Simulation summary

1. orthorhombic Sc₃MnGe₃ [Pnma]: GGA-PBE average volume per atom 18 Å3/atom
2. rhombohedral Bi₂S₃ [R3̄m], +0.75% (0001) biaxial strain: DFT-LDA theoretical minimum direct band gap 0.549 eV; vs expt.: Bi2S3 (Pnma): smallest direct gap 1.7 eV (electrodeposited film)
3. orthorhombic PbSi₂C₂Sn [Imm2]: optB88-vdW (remark: doubtful: it includes the strain energy of another functional's geometry) E_f 0.2 eV atom⁻¹
4. monoclinic SnZnO₂ [P2₁/m]: rVV10 average volume per atom 16 Å3/atom
5. trigonal MgHg₂N₂ [P3̄m1]: r²SCAN DOS within ~0.2 eV of E_F 0.369 states/eV per atom
6. rhombohedral K₂ClBr [R3̄m]: GGA-PBEsol average volume per atom 33 Å3/atom
7. rhombohedral AgAlO₂ [R3m], pressurized to 3 GPa: GGA-PBE volume change -1.928 %
8. trigonal CuCdInO₃ [P3m1], pressurized to 20 GPa: r2SCAN+D3(BJ) DOS within ~0.2 eV of E_F 0.289 states/eV per atom
9. AlB2-type ScB₂, -1% strain applied along the [11̄00] axis: GGA-PBE average volume per atom 10 Å3/atom; vs expt.: unstrained ScB2 (P6/mmm): volume 10.08 Å³/atom (diffraction)
10. NaAlGa [P4/nmm]: GGA-PBE (remark: doubtful: it includes the strain energy of another functional's geometry) E_f -0.1 eV atom⁻¹
11. trigonal Re₂S₃Te [P3m1], in the unit cell of W₂S₃Te: PBE+D3(BJ) DOS within ~0.2 eV of E_F 0.689 states/eV per atom, DOS spin polarization near E_F 18.42 %, largest single-site spin moment (m_max) 0.480 Bohr magnetons
12. orthorhombic MgY₂NiAg [Cmmm]: optB88-vdW (remark: doubtful) DOS within ~0.2 eV of E_F 0.684 states/eV per atom